compound  space group  system  method  remark  result  expt.
B1 caesium fluoride  -  -  GW (G0W0 from PBE)  -  calculated band gap 8.27 eV  band gap 9.9 eV (rocksalt)
Ta2O5  Cm  +3% shear strain between [100] and [010]  hybrid DFT (HSE06)  -  calculated smallest direct gap 4.644 eV  unstrained Ta2O5 (Amm2): band gap 4.0 eV (powder, diffuse reflectance)
WSe2  -  sheet  PET-MAD-S 1.6 (machine-learned potential)  -  lowest zone-center optical phonon frequency (negative if imaginary) 161.8 1/cm  -
PbSi4C4Sn  P3m1  -  DFT (PBEsol)  doubtful: it includes the strain energy of another functional's geometry  heat of formation 0.29 eV/atom  -
MgSnZn2O4  P-42m  at 4 GPa  DFT (PBE)  -  V/N 13.5 Å³ per atom  -
Hf3TiAl2C2  P-3m1  -  DFT (r2SCAN)  -  V/N 15.9 Å³ per atom  -
β-gallium sesquioxide  -  biaxial ε_∥ = +2.4%, (001) plane  DFT (PBEsol)  -  a 12.57 Å; b 3.123 Å; lattice constant c 5.741 Å; mass per unit volume 5.697 g cm⁻³; average nearest-neighbor distance 1.879 Å; minimum distance from O to its nearest neighbors 1.843 Å  Ga2O3 (beta (monoclinic), C2/m): a = 12.214, b = 3.037, c = 5.798 Å (on the paper's own axes); unstrained Ga2O3 (β, C2/m): density 5.95 g/cm³
Mn2V10Lu  Cmcm  -  DFT (PBE)  -  V/N 14.4 Å³ per atom  -
wurtzite HgTe  P63mc  +0.75% biaxial strain in the (11-20) plane  DFT (PBEsol)  -  strain energy E_s 0.701 meV per atom; half-trace of the in-plane stress tensor (compression negative) 0.432 GPa  -
SnMg4SiO8  P3m1  -  SevenNet-l3i5 (machine-learned potential)  -  V/N 11.7 Å³ per atom  -
Ru2CaSrO6  I-42m  -3% uniaxial deformation along [110]  DFT (PBEsol)  -  V/N 11.4 Å³ per atom  -
Ga8PAs6Sb  Pmm2  -  DFT (PBEsol)  -  a 8.057 Å; b 8.061 Å; lattice constant c 5.670 Å; mass per unit volume 5.231 g cm⁻³; average nearest-neighbor distance 2.436 Å; minimum distance from Ga to its nearest neighbors 2.371 Å  -
AlInAsSb  P-4m2  -  PBEsol+D3(BJ)  without LO-TO splitting  highest Γ-point phonon frequency 346 1/cm  -
In8As5Sb3  Cm  -  vdW-DF-cx  -  calculated band gap 0.00 eV  -
monoclinic aluminum orthoniobate  C2/m  -1% uniaxial deformation along [001]  DFT (PBEsol)  -  strain energy E_s 0.985 meV per atom; uniaxial stress (+ tensile, − compressive) -2.584 GPa  -
alpha-cristobalite silicon(IV) oxide  -  -  r2SCAN+D3(BJ)  -  V/N 13.6 Å³ per atom  volume 14.40 Å³/atom (338 K, diffraction)
karrooite (magnesium dititanate)  Cmcm  -  revPBE  -  calculated band gap 2.84 eV  band gap 3.4 eV (pseudobrookite)
SnPbO2  P2_1/m  -  DFT (r2SCAN)  -  calculated smallest direct gap 2.346 eV  -
SnSTe  P-6m2  -  rev-vdW-DF2  doubtful: it includes the strain energy of another functional's geometry  heat of formation -0.01 eV/atom  -
AlB2As3  Amm2  -  PBE+D3(BJ)  doubtful  electronic DOS in a window of about ±0.4 eV centered on the Fermi energy 0.095 states/eV per atom  -
NbBiBa2O6  Amm2  -  DFT (PBEsol)  -  heat of formation -2.50 eV/atom  -
gadolinium copper oxide  I4/mmm  -1.5% uniaxial deformation along [001]  DFT (PBE)  -  V/N 12.9 Å³ per atom  unstrained Gd2CuO4 (I4/mmm): volume 12.85 Å³/atom (diffraction)
GaB7N8  Imm2  -  DFT (LDA)  -  harmonic mean of the directional hole effective masses 0.811 m_e  -
hafnium germanate  P2_1/c  -  LAK  -  calculated band gap 3.25 eV  -
Cr2Cl5  C2/c  -  DFT (r2SCAN)  -  largest atomic spin magnetic moment 3.355 μB  -
Mg4CdS5  R3m  -  DFT (PBEsol)  -  V/N 23.0 Å³ per atom  -
Ga4AlAs4Sb  Imm2  -3.6% uniaxial strain along [001]  DFT (PBEsol)  doubtful: the gap is so narrow that the bands may be crossed or inverted  calculated smallest direct gap 0.108 eV  -
Al2AgCo2  R-3m  -  PET-OMat-S (machine-learned potential)  -  heat of formation -0.03 eV/atom  -
SnHfO4  P-421m  -1.5% uniaxial strain along [110]  SevenNet-0 (machine-learned potential)  -  strain energy E_s 2.875 meV per atom; uniaxial stress (+ tensile, − compressive) -4.886 GPa  -
PtAu3Sn4  P2/m  -  DFT (LDA)  -  heat of formation -0.21 eV/atom  -
rubidium cadmium trichloride  P6_3mc  -  DFT (LDA)  -  electron effective mass m* 0.35 m_e  -
Mn9Cr3Gd2As7  P-6  -  PBE+U  -  a 9.923 Å; lattice constant c 3.677 Å  -